Computed values

VCoSi (100) surface (Pnma), film 11.9 angstroms in thickness by PET-MAD-S 1.6 (machine-learned potential) -> E_surf 3.48 J m⁻²
ordered Hg0.2Mg0.8Te (100) surface (I-4), film 20.4 angstroms in thickness by RPBE (remark: doubtful: it includes the strain energy of another functional's geometry) -> E_surf 0.45 J m⁻²
KTaO3 (Pm-3m), neutral vacancy on the K sublattice (V_{K}), 35-atom supercell, elemental reference states by BLYP (remark: doubtful: it includes the strain energy of another functional's geometry) -> E_f 3.85 eV
pyrite-type CuS2, substitutional Br on the S site (Br_{S}), on 1 of 16 sublattice sites by PET-OMAD-S (machine-learned potential) -> substitutional energy 0.80 eV
BiPd (P63/mmc) by PBEsol -> ΔEf -0.32 eV per atom
ScInGaAl2N5 (Cm) by PET-OMat-S (machine-learned potential) -> K0 154 GPa
IrCo2Pt (100) surface (I-4m2), film 3.7 angstroms in thickness by PBEsol -> E_surf 2.67 J m⁻²
NiCoSi4 (R-3m), substitutional Pt on the Ni site (Pt_{Ni}), on 1 of 4 sublattice sites by LDA -> average DOS within approximately ±0.4 eV of the Fermi level 0.217 states/eV per atom
TaNb3N4 (P-6m2), neutral Ta-on-Nb antisite (site 2 of 2), 32-atom cell, from the pure elements by PET-OMAD-S (machine-learned potential) -> E_f 0.07 eV
In4PAsSb2 (R3m), neutral P antisite on the Sb site (P_{Sb}) (site 2 of 2), 32-atom supercell, elemental reference states by r2SCAN (remark: doubtful: it includes the strain energy of another functional's geometry) -> E_f -0.31 eV
CoPd (001) surface (C2/m), film 17.5 angstroms in thickness by r2SCAN -> average DOS within approximately ±0.2 eV of the Fermi level 0.810 states/eV per atom, DOS spin polarization near EF -70.52 %, largest local magnetic moment (spin contribution) 2.161 Bohr magnetons
Sr-åkermanite (Sr2MgSi2O7) (P-421m) by PBEsol -> cell volume per atom 13.8 Å³/atom; vs experiment: volume 13.81 Å³/atom (293 K, diffraction)